| formula | space group | case | observed | theory | remark | result |
|---|---|---|---|---|---|---|
| PtPd₃Mn₄ | I4/mmm, #139 | -3.6% uniaxial strain along [100] | - | SevenNet-0 (machine-learned potential) | - | highest zone-centre vibration of the computed cell 228.1 cm⁻¹; energy relative to the unstrained cell 4.533 meV/atom; uniaxial stress, positive in tension -3.028 GPa |
| In₃Al₂P₄Sb | Imm2, #44 | - | - | PBEsol | - | computed band gap 0.5 eV |
| cubic MgO₂ | - | -1% biaxial strain in the (001) plane | MgO2 (Pa-3): optical gap = 4.41 eV (nanostructure, UV-Vis absorption) | evGW0@PBEsol | - | computed smallest direct gap 8.118 eV |
| ordered Pd₃Te₁.₅Se₀.₅ | R3, #146 | - | - | r2SCAN | - | energy of formation -0.4 eV per atom |
| tetragonal PbTiO₃ | P4mm, #99 | - | linear thermal expansion coefficient = -6.63 10⁻⁶/K (298 to 763 K, mean coefficient of the unit-cell volume) | r2SCAN | doubtful: two programs disagree under PBEsol | mean linear thermal expansion coefficient at 300 K 1.280 10⁻⁶/K |
| Pb₃MgSe₄ | P4/mmm, #123 | - | - | PBEsol | - | bulk modulus 54 GPa |
| Ti3Co | Immm | +3% shear strain between [100] and [001] | - | PBEsol | - | density of states within about 0.2 eV of the Fermi level 1.191 states/eV per atom; mean Fermi velocity 2.414 10⁵ m/s; energy relative to the unstrained cell 2.683 meV/atom; shear stress 1.990 GPa |
| ordered Zn₀.₂₅Hg₀.₇₅Te | R3m, #160 | - | - | r2SCAN | - | lattice constant a 4.565 Å; lattice constant c 44.85 Å; density 7.247 g/cm³; mean distance to the nearest neighbour 2.770 Å |
| AuGaSe2O8 | C2/m | - | - | r2SCAN | doubtful | hole mass (harmonic mean over directions) 4.573 m_e |
| ZrTi₂NbGe₂ | P4mm, #99 | - | - | PBEsol | - | resistivity times mean free path, ρλ (in the basal plane) 10.77 10⁻¹⁶ Ω m²; resistivity times mean free path, ρλ (along c) 22.65 10⁻¹⁶ Ω m²; Poisson's ratio (Hill average) 0.302 |
| Hf3FeCo2Pt6 | C2/m | - | - | optB88-vdW | doubtful: it includes the strain energy of another functional's geometry | energy of formation -0.8 eV per atom |
| WRh2 | Cmcm | - | - | r2SCAN | - | energy of formation -0.2 eV per atom |
| Sr3ZnGe3Si2 | P-62m | - | - | MACE-MPA-0 (machine-learned potential) | - | lowest optical phonon at the zone centre (negative if imaginary) -87.41 cm⁻¹ |
| In₃AlN₂Sb₂ | Cm, #8 | - | - | PET-OMAD-S (machine-learned potential) | - | energy of formation 0.1 eV per atom |
| PbCdSn₂Te₄ | C2/m, #12 | - | - | PBEsol | - | bulk modulus 48 GPa |
| KNa₂CuO₂ | I4/mmm, #139 | - | - | WC | - | energy of formation -1.2 eV per atom |
| LuIn2AuO6 | P-1 | - | - | SCAN+rVV10 | doubtful | hole mass (harmonic mean over directions) 1.249 m_e |
| MgAuSb | F4̄3m, #216 | - | - | PBEsol | without LO-TO splitting | top optical phonon 197 cm⁻¹ |
| Sr₂ZnTe₂F₂ | P4̄m2, #115 | - | - | WC | - | computed band gap 1.7 eV |
| WTaGe2Si2 | Amm2 | - | - | OFR2 | - | computed band gap 0.0 eV |
| PtTiTe₃S | P3m1, #156 | on the lattice of PtPdTe3S | - | rVV10 | - | net moment 0.1 μB per atom |
| Y₂O₃ | Pbcn, #60 | at 10 GPa | Y2O3 (cubic, Ia-3) at ambient pressure: band gap = 5.6 eV | HSE06 | - | computed band gap 6.1 eV |
| Rb₂AuH₅ | I4mm, #107 | +3.6% biaxial strain in the (001) plane, other dimensions held | - | PET-MAD-S 1.6+D3(BJ) (machine-learned potential) | - | lowest optical phonon at the zone centre (negative if imaginary) 69.65 cm⁻¹ |
| ThCr2Si2-type SrCo₂Si₂ | - | +1% biaxial strain in the (001) plane | - | PBEsol | without LO-TO splitting | top optical phonon 388 cm⁻¹ |
| Mg₂Cd₃SSe₄ | R3m, #160 | -0.75% biaxial strain in the (0001) plane | - | vdW-DF2 | - | volume 29 Å³ per atom |
| MgSc2Ru | P4/mmm | on the lattice of MgSc2Zr | - | SCAN | - | density of states within about 0.2 eV of the Fermi level 0.481 states/eV per atom; mean Fermi velocity 4.921 10⁵ m/s |
| MnZn₁₂ | Im3̄, #204 | - | - | PBEsol | - | lowest optical phonon at the zone centre (negative if imaginary) 62.19 cm⁻¹ |
| ordered Sc₀.₅In₀.₅N | Pmmn, #59 | - | - | PET-OMAD-S (machine-learned potential) | - | energy of formation -0.9 eV per atom |
| IrGe₂ | Fm3̄m, #225 | - | - | r2SCAN | doubtful | mean Fermi velocity 7.455 10⁵ m/s |
| In3CuCl4 | I-42m | - | - | HSE06 | - | computed band gap 2.6 eV |
| 3R-MoSe₂ | - | +0.5% uniaxial strain along [1-100] | - | rVV10 | - | lowest optical phonon at the zone centre (negative if imaginary) 157.4 cm⁻¹ |
| ZrPt3B | Pm-3m | - | - | HSE06 | without LO-TO splitting | top optical phonon 478 cm⁻¹ |